First-principles data

Calculations on RbLiMnBr₄ (space group P2₁/m, no. 11) with r²SCAN+U+rVV10 yield an E_f of -1.56 eV atom⁻¹.

Calculations on Ag₇Zn₅In (space group Imm2, no. 44) with DFT-r2SCAN yield a real part of the dielectric function at 633 nm of -25 and an imaginary permittivity ε″ at 633 nm of 21.

With DFT-r2SCAN, we obtain for Ti₆Sn₂P (space group P6̄2m, no. 189) a volume per atom of 17.5 Å³/atom.

With DFT-r2SCAN, we obtain for Sr₈Ir₂In (space group C2/m, no. 12) an average partial charge on strontium by Bader partitioning of 1.04 e, an average partial charge on iridium by Bader partitioning of -2.95 e and an average partial charge on indium by Bader partitioning of -2.45 e.

With DFT-r2SCAN, we obtain for Li₆HgSn (space group R3̄m, no. 166) a λ at the reflectance dip of 440 nm and a R_min at the reflectivity dip of 21 %.

Calculations on K₄SI₂ (space group I4/mmm, no. 139) with r²SCAN+rVV10 yield a closest K–S contact distance of 2.93 Å and a closest K–I contact distance of 3.45 Å.

With DFT-r2SCAN, we obtain for TiTaMnRu (space group P4mm, no. 99) an unscreened plasma energy of the conduction electrons of 3.83 eV, an unscreened plasma energy (minimum over polarisation directions) of 3.41 eV, a first (lowest) plasmon energy of 15.69 eV, a solar absorptance at zero transmittance of 44 %, a visible light transmittance of a 10 nm film of 10 % and a hyperbolic bandwidth of 0.00 eV.

With DFT-r2SCAN, we obtain for Sm2Cu(SO4)2(TeO3)2 (space group P-1) a shear elastic modulus of 32.8 GPa, an elastic modulus of 82.3 GPa, a Poisson's coefficient ν of 0.25, a calculated density of 5.20 g/cm^3, a bulk modulus under hydrostatic loading of 53.6 GPa and an elastic anisotropy index Aᵁ of 0.86.

With DFT-r2SCAN, we obtain for hexagonal Ga₂S₃ a bulk modulus B0 of 38 GPa. Experimentally, Ga2S3 (Cc) has a bulk modulus of 47 GPa (powder, high-pressure X-ray diffraction).

With DFT-HSE06, we obtain for CsK₂AlO₃ (space group C2/m, no. 12) a theoretical E_gap of 4.51 eV.

With DFT-r2SCAN, we obtain for Sc₂NiPd (space group Fm3̄m, no. 225) a density of states at the Fermi energy of 0.62 per eV per atom.

With DFT-HSE06, we obtain for C₁₁H₈ClN₅O₇ (space group P1̄, no. 2) a theoretical minimum direct band gap of 2.47 eV and a theoretical fundamental gap including spin–orbit effects of 2.47 eV.

With r²SCAN shifted to the HSE06 gap, we obtain for LaGaF₆ (space group R3̄m, no. 166) an index of refraction at 589 nm for light polarized perpendicular to the c-axis of 1.54 and a refractive index along the c axis at 589 nm of 1.55.

Calculations on K₄CuAuSb₂ (space group C2/m, no. 12) with r²SCAN+rVV10 yield an E_f of -0.49 eV atom⁻¹.

Calculations on La6PTe5 (space group C2/m) with r²SCAN+rVV10 yield a density of states at the Fermi level with spin-orbit coupling of 0.54 per eV per atom.

With r²SCAN shifted to the HSE06 gap + SOC, we obtain for AgBi₃O₂(PO₄)₂ (space group P1, no. 1) a zero-frequency electronic refractive index of 2.06, a high-frequency dielectric constant of 4.25, an index of refraction at 589 nm of 2.13, a long-wavelength refractive-index anisotropy of 0.065, a birefringence Δn at 589 nm of 0.080 and a νd of 22.